{"compound": "CeAl2", "space_group": "Fd-3m", "observed": "bulk modulus = 62 GPa (C15 Laves, powder, 298 K, Murnaghan fit below 15 GPa, helium medium, high-pressure XRD)", "method": "optB86b-vdW", "incompressibility [GPa]": 75}
{"compound": "Bi12SiO20", "space_group": "I23", "observed": "bulk modulus = 63 GPa (powder, synchrotron X-ray diffraction under pressure)", "method": "PBE+D3", "incompressibility [GPa]": 62}
{"compound": "grossular (Al2Ca3Si3O12)", "observed": "bulk modulus = 168.4 GPa (cubic garnet, single crystal, Brillouin spectroscopy)", "method": "DFT (r2SCAN)", "incompressibility [GPa]": 172}
{"compound": "wurtzite aluminum nitride", "observed": "bulk modulus = 208 GPa (wurtzite)", "method": "LAK", "incompressibility [GPa]": 208}
{"compound": "CoPt3", "space_group": "Pm-3m", "method": "PBE+D3", "incompressibility [GPa]": 254}
{"compound": "zinc-blende gallium(III) phosphide", "space_group": "F-43m, No. 216", "observed": "bulk modulus = 88.8 GPa (single crystal, 300 K, from single-crystal elastic constants)", "method": "MS2", "incompressibility [GPa]": 86}
{"compound": "Zr2InC MAX phase", "space_group": "P63/mmc", "observed": "bulk modulus = 127 GPa (211 MAX phase, hexagonal, powder, high-pressure XRD in DAC)", "method": "optB88-vdW", "incompressibility [GPa]": 121}
{"compound": "tetragonal tungsten disilicide", "observed": "bulk modulus = 222 GPa", "method": "optB88-vdW", "incompressibility [GPa]": 208}
{"compound": "rhombohedral Sb2Te3", "space_group": "R-3m", "observed": "bulk modulus = 40 GPa (equation of state with B' = 4.0)", "method": "HSEsol", "incompressibility [GPa]": 31}
{"compound": "hcp cobalt", "observed": "bulk modulus = 196 GPa (hcp, extrapolated to 0 K)", "method": "optB86b-vdW", "incompressibility [GPa]": 232}
{"compound": "pyrite-type manganese disulfide", "observed": "bulk modulus = 76 GPa (hauerite, static compression)", "method": "PBE+U", "incompressibility [GPa]": 60}
{"compound": "hawleyite (cadmium sulphide)", "observed": "CdS (hexagonal, P63mc): bulk modulus = 59 GPa (polycrystal, 293 K)", "method": "RPBE", "incompressibility [GPa]": 47}